[a search for surface states (r2SCAN+rVV10)] In2Se2S (I41md): calculated portion of the bandgap spanned by surface states = 1.82 eV
[DFT-r2SCAN] orthorhombic SrBiO2I (Cmcm, No. 63): average volume per atom = 23.3 Å³ per atom; vs experiment: volume = 22.80 Å³/atom (diffraction)
[DFT-r2SCAN] hexagonal Tc3Ni (P6_3/mmc, No. 194), Cu at infinite dilution: ΔH_sol(Cu) = 0.19 eV, enthalpy of dissolution per Cu atom at saturation = 0.19 eV, ΔV per Cu atom = 1.0 Å3, enthalpy of solution at saturation relative to that from the pure element = 0.00 eV
[DFT-r2SCAN] trigonal Hf10Ga7 (11-22) (P-31m, No. 162): surface energy γ = 1.85 J m-2